nickel monosilicide, (001) film, around 11 Å in thickness by PBEsol -> lattice constant a 3.353 Å, lattice constant b 5.114 Å, mean distance to the nearest neighbour 2.258 Å, height between the outermost atoms 9.564 Å
tantalum pentoxide in Cmmm, point defect Hf_Ta, substituted fraction x = 1/8 by PBE (remark: doubtful: it includes the strain energy of another functional's geometry) -> substitution energy 0.39 eV
ordered CdS0.6Se0.4 in Cm, point defect Bi_Se (site 2 of 2), 25% Bi doping by r2SCAN (remark: doubtful) -> net spin moment of the cell 0.333 μB, largest spin moment on one atom 0.075 μB
HfSeS in P-3m1, point defect I_Se (site 1 of 2), substituted fraction x = 1/16 by PBE+rVV10L (remark: doubtful: it includes the strain energy of another functional's geometry) -> substitution energy 0.30 eV
3R-MoSSe, point defect Cl_Se, 25% Cl doping by PBE+D3(BJ) -> calculated widest gap near the Fermi level 0.533 eV, calculated gap between filled and empty levels 0.000 eV; vs experiment: MoSSe (Janus 1H monolayer, P3m1): optical gap = 1.75 eV (monolayer, 77 K, photoluminescence)
BiSb3Se3Te3 in Cm by PBEsol (remark: doubtful: it includes the strain energy of another functional's geometry) -> energy of mixing from Sb4Se3Te3 and Bi4Se3Te3 in the C2/m structure -0.059 meV/atom
ordered NiGe0.5Si0.5 (010) in Pmc2_1, film thickness 5.6 Å by LDA -> mean distance to the nearest neighbour 2.240 Å, distance between the film's outermost nuclei 4.015 Å, shortest distance between two atoms 2.205 Å
CsCl-type cobalt aluminide (110), film thickness 10.1 Å by WC (remark: doubtful: it includes the strain energy of another functional's geometry) -> surface energy 2.40 J/m2
Al2SrSi2 (11-20) in P-3m1, film thickness 6.3 Å by PBEsol -> surface energy 0.95 J/m2
zinc metastannate in C2/m by PBE (remark: doubtful) -> mean electronic relative permittivity 5.148
2H-molybdenum disulfide, point defect V_Mo^0, biaxially strained by +1% in the (0001) plane, cell of 24 atoms by HSE06 (remark: doubtful: the moment doesn't fit the electron count, so bands are partly filled on this k-mesh) -> calculated gap between filled and empty levels 0.000 eV, net spin moment of the cell 1.5 μB, largest spin moment on one atom 0.148 μB
boron nitride in P-6m2, point defect V_N^0 (site 1 of 2), N-rich limit, 48-atom supercell by LDA (remark: doubtful: it includes the strain energy of another functional's geometry) -> formation energy 8.90 eV
ordered Sc0.5Ga0.5N in Pmmn by PBEsol -> formation energy -1.11 eV/atom
molybdenum diarsenide (100) in C2/m, film thickness 11.8 Å by PET-OMAD-S (machine-learned potential) -> surface energy 1.29 J/m2
Li2TaNbO6 in R3, neutral Nb vacancy, 40-atom cell, from the pure elements by PBEsol -> formation energy 17.89 eV
Al2Cu, (101) film, about 8 Å thick, with Zn for the outermost Cu by PBEsol -> work function 4.42 eV
MoPtSe3Te in P3m1, point defect Te_Pt^0, supercell of 24 atoms by LDA -> density of states within about 0.4 eV of the Fermi level 0.444 states/eV per atom
BaPb3Ti4O12 in I4mm by MACE-MPA-0 (machine-learned potential) -> volume 14.5 Å³/atom
CdZn2S3 (100) in Cmc2_1, film thickness 17.8 Å by PBE -> electron affinity 4.21 eV
ordered W0.5Mo0.5Te2 in P2_1/m, point defect Sb_Te (site 4 of 4), 6.25% Sb doping by LDA -> density of states within about 0.4 eV of the Fermi level 0.315 states/eV per atom
RbAuIBr2 in P-1, neutral Au-on-I antisite, 30-atom cell by PBE -> calculated widest gap near the Fermi level 0.896 eV, calculated gap between filled and empty levels 0.524 eV
GeBi2Se2Te2 in R3m by PET-OMAD-S (machine-learned potential) (remark: doubtful: it includes the strain energy of another functional's geometry) -> formation energy -0.22 eV/atom
gamma-Ni3Mo by PW91 -> volume 11.9 Å³/atom; vs experiment: volume = 11.90 Å³/atom (diffraction)
Bi2MnSe2Te2 in R3m, sheet, 1L by vdW-DF (remark: doubtful) -> ionization energy 4.58 eV
AlInPAs in Cc by HSE06@PBE -> calculated widest gap near the Fermi level 2.074 eV, calculated gap between filled and empty levels 2.074 eV
HfZrN2 in P-1, P substituting for N (next to 4 Hf and 2 Zr), 1 in 16 by r2SCAN (remark: doubtful: it includes the strain energy of another functional's geometry) -> substitution energy 3.22 eV
nevskite (bismuth monoselenide), point defect V_Se^0 (site 3 of 3), supercell of 36 atoms by PBE+D3(BJ) -> mean outward shift of the defect site's first shell of neighbours -0.167 Å, largest shift of a host atom 0.168 Å
ZrSeTe in P3m1 by PBE+D3(BJ) -> lattice constant a 3.800 Å, lattice constant c 6.345 Å, density 6.230 g/cm³, mean distance to the nearest neighbour 2.750 Å, mean spacing of the layers 6.345 Å
gallium(III) sulfide (11-20) in R-3, film thickness 12.4 Å by RPBE+D3 (remark: doubtful: the cells may differ in a second way, such as a distortion that only some of them made, so their differences needn't come from the stated change) -> electron affinity 4.46 eV
Co4CrTi in F-43m by PBE -> lattice constant a 6.616 Å
schafarzikite-type zinc antimonite, point defect Li_i^0, supercell of 28 atoms by PBE (remark: doubtful) -> net spin moment of the cell 0.163 μB, largest spin moment on one atom 0.005 μB
ordered Zr0.5Ti0.5N (110) in P4/mmm, film thickness 8.8 Å by vdW-DF (remark: doubtful: it includes the strain energy of another functional's geometry) -> surface energy 1.29 J/m2